Calculated properties

Q: What does PBE+D3 give for Lu₅In₃ (P6₃/mcm)?
A: The energy of formation is -0.35 eV/atom.

Q: What does PBEsol give for La₂O₂Te (I4/mmm)?
A: The energy of formation is -3.06 eV/atom.

Task: estimate the HSEsol result for SrFe₂As₂ (I4/mmm).
Answer: energy of formation -0.69 eV/atom

Experiment gives Co2TiAl (Fm-3m) a formation enthalpy of -220 kJ/mol (powder, 298 K, high-temperature direct synthesis calorimetry).
Task: estimate the BEEF-vdW, with its ensemble's spread result for L21 Co₂TiAl.
Answer: energy of formation -0.60 eV/atom

In experiments on UN (Fm-3m), the formation enthalpy is -294.6 kJ/mol (298 K).
Task: estimate the HSE06+D3 result for UN (Fm3̄m).
Answer: energy of formation -1.57 eV/atom

Task: estimate the MS2 result for 1T-CrTe2 (P-3m1).
Answer: energy of formation -0.30 eV/atom

Q: What does HSE06 give for lacunar spinel AlV₄S₈ (F4̄3m)?
A: The energy of formation is -1.28 eV/atom.

In the lab, NbSn0.3333 (alloy, Pm-3n) shows a formation enthalpy of -21.59 kJ/mol (298 K, Knudsen effusion mass spectrometry at high temperature).
Q: What does vdW-DF3-opt2 give for A15 Nb3Sn (Pm-3n)?
A: The energy of formation is -0.17 eV/atom.

Measurements on BiI3 (R-3) find a formation enthalpy of -150 kJ/mol (298 K).
Q: What does vdW-DF3-opt2 give for rhombohedral BiI₃ (R3̄)?
A: The energy of formation is -0.44 eV/atom.

Task: estimate the LDA result for Sr₂(VO)₃(SeO₃)₅ (Pnma).
Answer: energy of formation -1.94 eV/atom

Task: estimate the optB88-vdW result for KSbSe₂ (P1̄).
Answer: energy of formation -0.74 eV/atom

When AlI3 (P21/c) is measured, the formation enthalpy is -72.8 kcal/mol (298 K).
Q: What does optB86b-vdW give for AlI₃ (P2₁/c)?
A: The energy of formation is -0.63 eV/atom.

Q: What does vdW-DF3-opt2 give for NaYbP2S6 (P-1)?
A: The energy of formation is -0.85 eV/atom.

Q: What does revPBE+D3 give for Bi2Mo2O9 (P21/c) (remark: D3 may have made this false)?
A: The energy of formation is -1.69 eV/atom.

As measured, PtPb (P63/mmc) has a formation enthalpy of -69 kJ/mol (give or take 0.034, by direct synthesis calorimetry).
Task: estimate the MACE-MPA-0 (a learned potential that was trained on PBE), at its own relaxed structure and not DFT's result for PtPb (P63/mmc).
Answer: energy of formation -0.25 eV/atom

Task: estimate the r2SCAN0 result for YCrO4 (I41/amd).
Answer: energy of formation -2.69 eV/atom

In the lab, KBH4 (Fm-3m) shows a formation enthalpy of -227.4 kJ/mol, or -0.3928 eV/atom (298 K).
Task: estimate the vdW-DF3-opt2 result for KBH₄ (P4₂/nmc).
Answer: energy of formation -0.43 eV/atom

In the lab, PrH2 (Fm-3m) shows a formation enthalpy of -200 kJ/mol (single crystal, 298 K).
Q: What does B3LYP give for cubic PrH₂?
A: The energy of formation is -0.71 eV/atom.

Task: estimate the LDA result for ulexite (NaCaB₅O₆(OH)₆·5H₂O).
Answer: energy of formation -1.93 eV/atom

Experiment gives GaAs (F-43m) a formation enthalpy of -17 kcal/mol (298 K).
Task: estimate the HSE06 result for zinc-blende GaAs (F-43m).
Answer: energy of formation -0.45 eV/atom

Measurements on Cr2O3 (R-3c) find a formation enthalpy of -1139.7 kJ/mol (298 K).
Task: estimate the LAK result for Cr2O3 (R-3c).
Answer: energy of formation -2.53 eV/atom

Q: What does rev-vdW-DF2 give for RbBa₂P₅O₁₅ (Pc)?
A: The energy of formation is -2.56 eV/atom.

Experimentally, CoO (Fm-3m) has a formation enthalpy of -239.3 kJ/mol (cubic, 298 K).
Task: estimate the PBE result for cubic CoO (Fm3̄m).
Answer: energy of formation -0.60 eV/atom

When YPt (Pnma) is measured, the formation enthalpy is -208 kJ/mol, or -1.078 eV/atom (powder, direct synthesis calorimetry at 1473 K).
Task: estimate the r²SCAN result for FeB-type YPt (Pnma).
Answer: energy of formation -1.35 eV/atom